DFT results

compound; space group; case; theory; remark; result; experimental value
Cd3Be3S5Se; P3m1; -; GGA-PBEsol; -; energy of formation -0.7 eV/atom; -
ScAu₂FeO₄; C2/m, #12; +1% biaxial strain in the (001) plane; PBE0; -; net moment 0.0 μB/atom; -
Cu₃In; P3̄m1, #164; -; DFT-LDA; doubtful; density of states within about 0.2 eV of the Fermi level 0.312 states/eV per atom; -
α-AlF₃; R3̄c, #167; +0.75% shear strain between [1-100] and [11-20]; DFT-LDA; -; "energy relative to the unstrained cell 0.170 meV/atom; shear stress 0.588 GPa"; -
TlAsS₂; R3̄m, #166; -; PET-OMat-S (machine-learned potential); -; lowest optical phonon at the zone centre (negative if imaginary) -68.48 cm⁻¹; -
Pd2GeSi; Pmn21; +0.75% uniaxial strain along [001]; GGA-PBEsol; -; "lattice constant a 3.451 Å; lattice constant b 5.692 Å; lattice constant c 6.202 Å; density 8.549 g/cm³; mean distance to the nearest neighbour 2.464 Å; shortest distance from Si to its first shell of neighbours 2.427 Å"; -
IrCo; P6₃/mmc, #194; +2.4% biaxial strain in the (0001) plane; GGA-PBE; not the ground state; strain normal to the (0001) plane -1.153 %; -
CuYS2; I-42d; on the lattice of CuInS2; GGA-PBE; -; "mean distance to the nearest neighbour 2.362 Å; mean distance from the Y site to its 4 nearest neighbours 2.564 Å"; -
Ta₂W₂Se₅Te₃; P3m1, #156; -2.25% biaxial strain in the (0001) plane, other dimensions held; PBE+D3(BJ); -; "mean distance to the nearest neighbour 2.626 Å; shortest distance from Se to its first shell of neighbours 2.533 Å; longest distance from Se to its first shell of neighbours 2.573 Å"; -
NiWO4; P2/c; -; GGA-PBE; -; largest spin moment on one atom 1.555 μB; ordered moment 2.25 μB (for Ni, by neutron diffraction, on a single crystal)
ZrTi₂N₃; I4/mmm, #139; -2% biaxial strain in the (001) plane; GGA-PBEsol; -; calculated band gap 0.0 eV; -
GeSSe; P3m1; -; optB88-vdW; -; elastic constant C44 9.04 GPa; -